First-principles data

| crystal | symmetry | system | theory | remark | mean atomic volume [Å3/atom] | experiment |
|---|---|---|---|---|---|---|
| tantalum pentoxide | Pmmn, orthorhombic | - | MACE-MPA-0 (machine-learned potential) | - | 14 | Ta2O5 (Pmmm): volume 12.73 Å³/atom (diffraction) |
| potassium lanthanum zirconium oxide (KLaZr2O6) | P4/mmm, tetragonal | external pressure of 5 GPa | PET-OMAD-S (machine-learned potential) | - | 14 | - |
| molybdenum monocarbide | P6_3/mmc, hexagonal | - | GGA-PBE | - | 10 | - |
| HfSnGe2O8 | I-4 | - | GGA-PBEsol | - | 10 | - |
| PbZnS2 | R3m | - | DFT-LDA | - | 25 | - |
| hafnium tin oxide (HfSnO4) | Cmmm, orthorhombic | external pressure of 2.5 GPa | GGA-PBE | - | 12 | - |
| Fe2Se3O9 | P6_3/m, hexagonal | -1.5% strain applied along the [0001] axis | r²SCAN | not the ground state | 14 | unstrained Fe2Se3O9 (P63/m): volume 14.04 Å³/atom (293 K, diffraction) |
| Ag9CuIn2Sn4 | Cm | +1% uniaxial strain along [100] | GGA-PBEsol | - | 19 | - |